Calculated properties

SevenNet-0 (machine-learned potential) predicts that InAlSe₃ [P6₃/mmc] (remark: without LO-TO splitting) has a highest Γ-point phonon frequency of 324 cm⁻¹.

PET-MAD-S 1.6 (machine-learned potential) gives α-tungsten(VI) oxide [P4/nmm] ((001) biaxial strain, ε = -0.8%) (remark: without LO-TO splitting) a highest Γ-point phonon frequency of 1058 cm⁻¹.

GGA-PBE predicts that Ge3N4 [I-43d] (remark: without LO-TO splitting) has a highest Γ-point phonon frequency of 808 cm⁻¹. As measured, Ge3N4 (Fd-3m) has a highest zone-centre phonon of 854 cm⁻¹ (polycrystal, Raman).

GFN1-xTB (tight binding) gives TaWMo2Se8 [Pmm2] (remark: without LO-TO splitting) a highest Γ-point phonon frequency of 297 cm⁻¹.

PET-MAD-S 1.6+D3(BJ) (machine-learned potential) gives GaBNAs [P6̄m2] (constrained to the AlBNAs lattice) (remark: without LO-TO splitting) a highest Γ-point phonon frequency of 952 cm⁻¹.

GGA-PBE gives ordered Hf₀.₅Ti₀.₅N [P4/nmm] (constrained to the HfScN₂ lattice) (remark: without LO-TO splitting) a highest Γ-point phonon frequency of 555 cm⁻¹.

GGA-PBEsol predicts that O3-NaRhO₂ ((0001) biaxial strain, ε = +3%) (remark: without LO-TO splitting) has a highest Γ-point phonon frequency of 483 cm⁻¹.

GGA-PBEsol predicts that rhombohedral lanthanum oxyfluoride (remark: without LO-TO splitting) has a highest Γ-point phonon frequency of 454 cm⁻¹.

GGA-PBEsol gives cubic hafnia (remark: without LO-TO splitting) a highest Γ-point phonon frequency of 590 cm⁻¹. In the lab, HfO2 (P21/c) shows a highest zone-centre phonon of 773 cm⁻¹ (Raman scattering).

GGA-PBE gives ordered RbCl₀.₅Br₀.₅ [P4/mmm] ((001) biaxial strain, ε = -1.5%) (remark: without LO-TO splitting) a highest Γ-point phonon frequency of 123 cm⁻¹.

GGA-PBE predicts that ordered In₀.₅Ga₀.₅Se₀.₂₅Te₀.₇₅ [Fmm2] (remark: without LO-TO splitting) has a highest Γ-point phonon frequency of 234 cm⁻¹.

PET-OMAD-S (machine-learned potential) predicts that ordered Mg₀.₅Zn₀.₅PC [Pmm2] (remark: without LO-TO splitting) has a highest Γ-point phonon frequency of 1191 cm⁻¹.

GGA-PBEsol predicts that ScBiO₂S [I4mm] (constrained to the ScBiO₂Se lattice) (remark: without LO-TO splitting) has a highest Γ-point phonon frequency of 506 cm⁻¹.

PBE+D3(BJ) gives AlCl₃ (aluminium chloride) [C2/m] ((001) biaxial strain, ε = -2%) (remark: without LO-TO splitting) a highest Γ-point phonon frequency of 457 cm⁻¹.

MACE-MPA-0 (machine-learned potential) predicts that a sheet of Al2SeS (-1% biaxial strain in its plane) (remark: without LO-TO splitting) has a highest Γ-point phonon frequency of 428 cm⁻¹.

MACE-MPA-0 (machine-learned potential) gives Ti₂W₂IrCu₃ [I4mm] (remark: without LO-TO splitting) a highest Γ-point phonon frequency of 237 cm⁻¹.

GGA-PBE gives AlRh2 [I4/mmm] (remark: without LO-TO splitting) a highest Γ-point phonon frequency of 335 cm⁻¹.

GGA-PBEsol predicts that CaBe₂N₂ [P3̄m1] (remark: without LO-TO splitting) has a highest Γ-point phonon frequency of 811 cm⁻¹.

PET-OMat-S (machine-learned potential) gives InBi [P4/nmm] (+1.2% uniaxial strain along [001]) (remark: without LO-TO splitting) a highest Γ-point phonon frequency of 129 cm⁻¹.

GGA-PBEsol gives BaSrZrSnO₆ [P4₂/m] (remark: without LO-TO splitting) a highest Γ-point phonon frequency of 772 cm⁻¹.

GGA-PBEsol gives BaSrHfSnO6 [P4/nmm] (remark: without LO-TO splitting) a highest Γ-point phonon frequency of 832 cm⁻¹.

GGA-PBE predicts that BeO (beryllium oxide) [P4₂/mnm] (+2% biaxial strain parallel to (001), zero out-of-plane strain) (remark: without LO-TO splitting) has a highest Γ-point phonon frequency of 933 cm⁻¹. In the lab, unstrained BeO (bromellite, P63mc) shows a highest zone-centre phonon of 1097 cm⁻¹ (Raman).

SevenNet-l3i5 (machine-learned potential) gives Sn₂ZrPbO₆ [P4/mmm] (remark: without LO-TO splitting) a highest Γ-point phonon frequency of 743 cm⁻¹.

Tersoff (force field) predicts that SiO₂ (silica) [Imma] (+1.6% biaxial strain parallel to (100), zero out-of-plane strain) (remark: without LO-TO splitting) has a highest Γ-point phonon frequency of 1201 cm⁻¹. As measured, unstrained SiO2 (P42/mnm) has a highest zone-centre phonon of 966.2 cm⁻¹ (Raman).